{"formula": "BeFeCoSi (110)", "sg": "F-43m, #216", "case": "7.5 Å thick film", "xc": "DFT (LDA)", "remark": "doubtful", "density of states within about 0.2 eV of the Fermi energy [states/eV per atom]": 0.889}
{"formula": "InSbTeSe2", "case": "sheet", "xc": "hybrid DFT (HSE06)", "calculated VBM–CBM gap [eV]": 1.1}
{"formula": "La3YAl4O12", "sg": "Im-3m, #229", "xc": "r2SCAN+D3(BJ)-ATM", "remark": "doubtful: the cell and its end members may not have kept one structure", "alloy formation enthalpy from the Pm-3m parent compounds LaAlO3 and YAlO3 [meV atom⁻¹]": 4.400}
{"formula": "Al3PAs2", "sg": "P3m1, #156", "case": "S dopant on a P site (S_P), 1/4 substitution", "xc": "r2SCAN+rVV10", "remark": "doubtful", "total spin magnetic moment of the cell [μB]": 0.105, "largest atomic spin magnetic moment [μB]": 0.004}
{"formula": "TiO2", "sg": "Pnma", "case": "(010) surface, 7.5 Å film", "xc": "DFT-PBE", "ionization energy [eV]": 7.7, "expt.": "TiO2 (anatase, I41/amd): ionisation energy 7.3 eV (valence band maximum relative to vacuum)"}
{"formula": "YScInN3 (010)", "sg": "Imm2, #44", "case": "7.0 Å thick film", "xc": "hybrid DFT (HSE06)", "calculated VBM–CBM gap [eV]": 2.3}
{"formula": "LiHg3", "sg": "P6_3/mmc, #194", "case": "Ni dopant on a Li site (Ni_Li), 1/6 substitution", "xc": "DFT-PBEsol", "density of states within about 0.4 eV of the Fermi energy [states/eV per atom]": 0.304}
{"formula": "Si2CGe (11-20)", "sg": "P3m1, #156", "case": "8.6 Å thick film", "xc": "PET-OMAD-S (machine-learned potential)", "γ_surf [J/m^2]": 0.4}
{"formula": "Pd (111)", "case": "17.9 Å thick film", "xc": "LDA (VWN)", "density of states within about 0.2 eV of the Fermi energy [states/eV per atom]": 2.137}
{"formula": "L10 PdPt (101)", "case": "4.6 Å thick film", "xc": "DFT-PBE", "γ_surf [J/m^2]": 1.5}
{"formula": "Hf2ZrSe4Te2", "sg": "C2/m", "case": "sheet, 1 layer", "xc": "PBE+D3(BJ)", "calculated VBM–CBM gap [eV]": 0.0}
{"formula": "wurtzite BN (11-20)", "case": "5.1 Å thick film", "xc": "DFT-PBE", "electron affinity [eV]": 2.6, "expt.": "BN (cubic, F-43m): electron affinity -0.3 eV"}
{"formula": "Fe2CoNi3", "sg": "C2, #5", "xc": "MEAM (force field)", "Voigt–Reuss–Hill shear modulus [GPa]": 78.44, "E_Hill [GPa]": 207.0}
{"formula": "YInSSe2", "sg": "R3m", "case": "sheet, 2 layers", "xc": "HSE06@PBE", "remark": "doubtful", "electron affinity [eV]": 5.9}
{"formula": "B2 CoFe", "sg": "Pm-3m", "case": "(110) surface, 6.0 Å film", "xc": "DFT-PBE", "electron work function [eV]": 4.9}
{"formula": "NbNO (100)", "sg": "I4_1md, #109", "case": "7.8 Å thick film", "xc": "HSE06@PBE", "electron affinity [eV]": 4.3}
{"formula": "Pt3In2", "sg": "P63/mmc", "case": "(0001) surface, 13.7 Å film", "xc": "DFT (r2SCAN)", "remark": "doubtful: it includes the strain energy of another functional's geometry", "γ_surf [J/m^2]": 1.0}
{"formula": "Hf2ZrTiN4", "sg": "P-1", "case": "S substituting for N (next to 3 Hf, 1 Ti and 2 Zr), 1 in 16", "xc": "AM05", "remark": "doubtful: it includes the strain energy of another functional's geometry", "substitution energy [eV]": 3.0}
{"formula": "Ba2LaNbO6 (010)", "sg": "C2/m, #12", "case": "9.1 Å thick film", "xc": "DFT-PBE", "electron affinity [eV]": 2.5}
{"formula": "Li4Cl3F", "sg": "Pm-3m", "xc": "DFT-PBEsol", "highest phonon frequency at q = 0 for the cell used in the calculation [cm⁻¹]": 335.8}
{"formula": "3R-NbSe2", "sg": "R3m", "case": "sheet, 2 layers", "xc": "optB86b-vdW", "electron work function [eV]": 5.7, "expt.": "NbSe2 (P63/mmc): work function 5.9 eV"}
{"formula": "ordered TiSi0.5Ge0.5", "sg": "P-6m2, #187", "xc": "DFT-PBE", "remark": "doubtful: it includes the strain energy of another functional's geometry", "formation enthalpy [eV atom⁻¹]": -0.4}
{"formula": "ThIrGa", "sg": "P31m, #157", "case": "neutral Th vacancy defect (Vac_Th), supercell of 27 atoms", "xc": "r2SCAN+D3(BJ)", "density of states within about 0.4 eV of the Fermi energy [states/eV per atom]": 0.632}
{"formula": "CrNbC2", "sg": "P-6m2, #187", "xc": "DFT-PBE", "volume [Å3/atom]": 10}
{"formula": "gamma-LiAlO2", "xc": "MACE-MPA-0 (machine-learned potential)", "volume [Å3/atom]": 11, "expt.": "volume 10.52 Å³/atom (diffraction)"}
{"formula": "TaVTe4Se4", "sg": "P2, #3", "xc": "PET-OMat-S (machine-learned potential)", "Voigt–Reuss–Hill shear modulus [GPa]": 23.41, "E_Hill [GPa]": 58.92, "highest phonon frequency at q = 0 for the cell used in the calculation [cm⁻¹]": 263.8, "alloy formation enthalpy from the P422 parent compounds TaVTe8 and TaVSe8 [meV atom⁻¹]": -17.56}
{"formula": "ordered PbS0.5Se0.5", "sg": "P4mm, #99", "xc": "PET-OMAD-S (machine-learned potential)", "formation enthalpy [eV atom⁻¹]": -0.5}
{"formula": "IrNiGaBi", "sg": "Pmn21", "xc": "r2SCAN+rVV10", "remark": "doubtful: it includes the strain energy of another functional's geometry", "formation enthalpy [eV atom⁻¹]": -0.1}
{"formula": "AlNbN2 (11-20)", "sg": "R-3m, #166", "case": "7.2 Å thick film", "xc": "DFT (r2SCAN)", "average nearest-neighbor distance ⟨dNN⟩ [Å]": 2.000, "distance between the top and bottom atomic planes of the slab [Å]": 5.802, "shortest interatomic contact [Å]": 1.910}
{"formula": "VO2(R)", "case": "(001) surface, 4.3 Å thick film", "xc": "DFT-PBE", "γ_surf [J/m^2]": 1.4}
{"formula": "Ti2CN", "sg": "Pmmn", "case": "(001) surface, 18.1 Å film", "xc": "DFT (r2SCAN)", "electron work function [eV]": 3.8}
{"formula": "W3Mo2Si10", "sg": "C2/m", "case": "(001) surface, 14.8 Å film", "xc": "DFT-PBEsol", "density of states within about 0.2 eV of the Fermi energy [states/eV per atom]": 0.379}